We ran vdW-DF-C09 on Hg4GaVO8 (F222) (remark: doubtful: the differences between the cells may be largely numerical noise or rounding) and found that its hole effective mass (harmonic mean over directions) is 2.526 m_0.

We ran DFT-PBE on Li2CdGeSe4 (I-42m) and found that its electron band mass is 0.17 m_0.

We ran PBE+U on K₄CoO₃ (No. 9) and found that its maximum atom-resolved spin moment is 2.540 Bohr magnetons.

When ScAlN2 (Cm) is calculated with DFT-r2SCAN, the calculated electronic band gap is 1.21 eV.

When GeSi₅N₈ (No. 6) (biaxially strained by +3% in the (010) plane) is calculated with DFT-PBEsol, the cell parameter a is 7.907 Å, the b-axis lattice constant is 2.907 Å, the c is 7.934 Å, the theoretical density is 3.410 g/cc, the mean nearest-neighbour (NN) spacing is 1.767 Å and the shortest bond length from Ge to its first coordination sphere is 1.819 Å.

When GaAlN₂ (No. 156) (biaxially strained by -0.5% in the (0001) plane) is calculated with HSE06@PBE, the calculated electronic band gap is 3.75 eV.

We ran DFT-PBEsol on ZrNbIr2 (Pm) (on the lattice of ZrNbNi2) and found that its density of states within about 0.2 eV of the Fermi energy is 0.596 states/eV per atom and its mean Fermi speed is 4.367 10⁵ m/s.

When Fe₂PtPd (No. 123) is calculated with DFT-r2SCAN, the magnetic moment is 1.74 μB/atom.

In the lab, unstrained Cu2O (Pn-3m) shows a band gap of 2.1 eV (direct). When Cu2O (Pn-3m) (-0.75% uniaxial strain along [001]) is calculated with HSEsol, the calculated minimum direct band gap is 1.886 eV.

When Cr₂TiS₄ (No. 12) (uniaxially strained by +1% along [001]) is calculated with DFT-HSE06, the magnetic moment is 0.86 μB/atom.

When CrSi2-type WAl₂ (No. 180) is calculated with SevenNet-0 (machine-learned potential), the E_form is -0.20 eV/atom.

We ran DFT-PBEsol on AgAu₃O₂ (No. 166) (biaxially strained by -1.5% in the (0001) plane) and found that its cell parameter a is 5.906 Å, its c is 10.21 Å, its theoretical density is 11.81 g/cc, its mean nearest-neighbour (NN) spacing is 2.074 Å, its shortest bond length from Ag to its first coordination sphere is 2.306 Å and its maximum first-shell Ag–neighbour separation r_max is 2.306 Å.

We ran DFT-PBEsol on Li7SbO6 (R3) (+2.4% shear strain between [1-100] and [11-20]) (remark: doubtful) and found that its hole effective mass (harmonic mean over directions) is 4.015 m_0.

In the lab, Mg3Sb2 (P-3m1) shows a shear modulus of 15.7 GPa (resonant ultrasound spectroscopy) and a Young's modulus of 41 GPa (approximate value). When α-Mg₃Sb₂ is calculated with PBEsol+SOC, the modulus of rigidity (Hill average) is 18.12 GPa, the E_VRH is 47.89 GPa, the single-crystal elastic constant C11 is 73.19 GPa, the single-crystal elastic constant C12 is 40.72 GPa, the single-crystal elastic constant C13 is 24.45 GPa and the single-crystal elastic constant C33 is 78.40 GPa.

When PbCd₄Se₅ (No. 44) (+1.5% biaxial (010) strain at constant perpendicular cell length) is calculated with WC, the electron band mass is 0.69 m_0.

We ran MACE-MPA-0 (machine-learned potential) on CdZn₄O₅ (No. 8) (biaxially strained by -0.8% in the (001) plane) and found that its elastic strain energy is 0.641 meV/atom and its average in-plane stress (tensile positive) is -0.977 GPa.

We ran DFT-PBE on FeIrP (No. 38) and found that its E_form is -0.35 eV/atom.

When InB₃P₄ (No. 215) is calculated with AM05, the incompressibility is 122 GPa.

When Y₂Sc₂InN₅ (No. 160) is calculated with DFT-PBEsol, the E_form is -1.52 eV/atom.

We ran DFT-PBE on zinc blende VN (No. 216) (remark: doubtful) and found that its total energy with respect to the NaCl-type structure is 118.3 meV/atom.

We ran DFT-PBE on CoPd₃Ge₂ (No. 38) and found that its E_form is -0.08 eV/atom.

When Ba2ZrTiO6 (P4/mmm) (-0.5% biaxial strain in the (110) plane) is calculated with DFT-PBE, the cell volume per atom is 13.9 Å³ per atom.

We ran DFT-PBEsol on NiPd (No. 129) and found that its cell volume per atom is 12.6 Å³ per atom.

We ran DFT (LDA) on La2NiTiO6 (Fm-3m) and found that its theoretical density is 7.058 g/cc, its mean nearest-neighbour (NN) spacing is 2.068 Å, its cell parameter a is 7.675 Å and its average distance from the Ni site to its 6 nearest neighbors is 1.935 Å.

We ran rigid-ion Morse (force field) on MgZnO₂ (No. 115) (biaxially strained by +0.75% in the (001) plane) and found that its cell volume per atom is 11.9 Å³ per atom.

We ran DFT-PBE on In2Ga3AlN6 (P3m1) (-0.8% biaxial strain in the (11-20) plane) and found that its strain perpendicular to the (112̄0) plane is 0.578 %.

Experiment gives SiC (cubic, F-43m) a smallest direct gap of 6.0 eV (300 K). We ran DFT-r2SCAN on 57R-SiC (R3m) and found that its calculated minimum direct band gap is 3.378 eV.

We ran SevenNet-l3i5 (machine-learned potential) on RuCo3NiSi10 (Imm2) (remark: doubtful: it relaxed to a cell whose proportions differ from the given one's by over 8%) and found that its incompressibility is 166 GPa.

We ran DFT-PBE on Ni₆BSn₂ (No. 189) and found that its cell parameter a is 6.542 Å, its c is 3.084 Å, its theoretical density is 8.723 g/cc and its mean nearest-neighbour (NN) spacing is 2.282 Å.

We ran DFT-PBEsol on Ti₂CO₂ (No. 119) (uniaxially strained by +3% along [100]) and found that its elastic strain energy is 5.811 meV/atom and its uniaxial stress (+ tensile, − compressive) is 4.810 GPa.

We ran DFT-PBE on YRu₂P₂ (No. 139) and found that its cell volume per atom is 15.8 Å³ per atom.

We ran EAM (force field) on L12 TiPt₃ (No. 221) (in the TiAl₃ lattice) and found that its polycrystalline longitudinal sound velocity is 2.604 km s⁻¹, its S-wave velocity of the polycrystalline material is 0.499 km s⁻¹ and its ΘD (elastic) is 66.06 K.